Simulation summary

Q: What does r²SCAN give for PtGaAl (F-43m)?
A: The mean ε2 of the transitions between bands from 800 to 2500 nm is 20.8, the mean absorption of a small sphere in water from 700 to 1350 nm is 1.5 μm² per μm³ and the mean absorption of a small sphere in water from 400 to 700 nm is 40.3 μm² per μm³.

Task: estimate the r²SCAN+rVV10 result for CaPoF6 (R-3).
Answer: density 4.58 g/cm³ and cohesive energy 4.29 eV/atom

Q: What does an optimally tuned hybrid with spin-orbit coupling give for K3Au3P2 (R-3m)?
A: The theoretical band gap is 1.51 eV.

Experiment gives Rb2Sn2O3 (R-3m) a volume of 23.07 Å³/atom (diffraction).
Q: What does r²SCAN+rVV10 give for Rb2Sn2O3 (Pm-3m)?
A: The volume is 22.7 Å³ per atom.